DFT results

CoAs2 (space group Fdd2) by r²SCAN => mass density 7.53 g/cm³, decomposition energy ΔE_d (compound minus competing phases) 8 meV/atom, energy of cohesion 3.76 eV atom⁻¹; vs measured: CoAs2 (monoclinic, P21/c): density 7.479 g/cm³ (300 K)
NaCu2O3 (space group Cmmm) by PBE => cell volume per atom 13 Å³/atom
Au₃Cs₃Sb₂ (space group #66) by r²SCAN => net magnetic moment μ 0.0 μB/atom
Li₂CsAsS₄ (space group #121) by r2SCAN+rVV10 => mass density 2.93 g/cm³, decomposition energy ΔE_d (compound minus competing phases) 45 meV/atom, energy of cohesion 3.38 eV atom⁻¹
RbBa2LaTe4 (space group P21/m) by r2SCAN+rVV10 => cell volume per atom 42 Å³/atom
Pt₄IrCe₂Si₃ (space group #72) by r²SCAN => site magnetic moment (max.) 0.85 Bohr magnetons, saturation magnetic polarisation J_s 0.00 T, magnitude of the spin polarisation of the Fermi-level density of states 0.0 %, energy gain of the FM state over the most stable alternative spin configuration -6 meV per magnetic atom
LuCuAl (space group P-62m) by r²SCAN => net magnetic moment μ 0.0 μB/atom
BaO (barium oxide) (space group #194) by HSE06 => calculated smallest direct band-gap energy E_g,dir 3.49 eV; vs measured: BaO (NaCl type, Fm-3m): smallest direct gap 3.98 eV (single crystal, 2 K, direct gap at X point)
ReCrO₄ (space group #65) by r2SCAN+U => site magnetic moment (max.) 2.38 Bohr magnetons, saturation magnetic polarisation J_s 0.00 T, magnitude of the spin polarisation of the Fermi-level density of states 0.0 %, energy gain of the FM state over the most stable alternative spin configuration -8 meV per magnetic atom; vs measured: ReCrO4 (C2/m): ordered moment 1.91 μB (for Cr, 2 K, neutron powder diffraction)
AuHgF₄ (space group #2) by r²SCAN => formation energy per atom -1.3 eV atom⁻¹
VMgO₄H₂ (space group #14) by r2SCAN+D3 => mass density 3.77 g/cm³, decomposition energy ΔE_d (compound minus competing phases) 53 meV/atom
LaTeI (space group #59) by HSE06 => calculated smallest direct band-gap energy E_g,dir 2.61 eV
VO₂ (vanadium dioxide) (space group #63) by r2SCAN+U => mass density 2.51 g/cm³, decomposition energy ΔE_d (compound minus competing phases) 122 meV/atom; vs measured: VO2 (P21/c): density 4.68 g/cm³
Pt3Bi2S2 (space group I213) by PBE => mass density 11.27 g/cm³, decomposition energy ΔE_d (compound minus competing phases) 15 meV/atom, energy of cohesion 4.31 eV atom⁻¹, density of states at the Fermi energy 0.21 per eV per atom
RhK₃O₄ (space group #121) by r²SCAN => site magnetic moment (max.) 1.47 Bohr magnetons, saturation magnetic polarisation J_s 0.32 T
GaMnKAs₂ (space group #119) by r2SCAN linear response, Monte Carlo => antiferromagnetic ordering temperature T_N from linear-response exchange parameters 356 K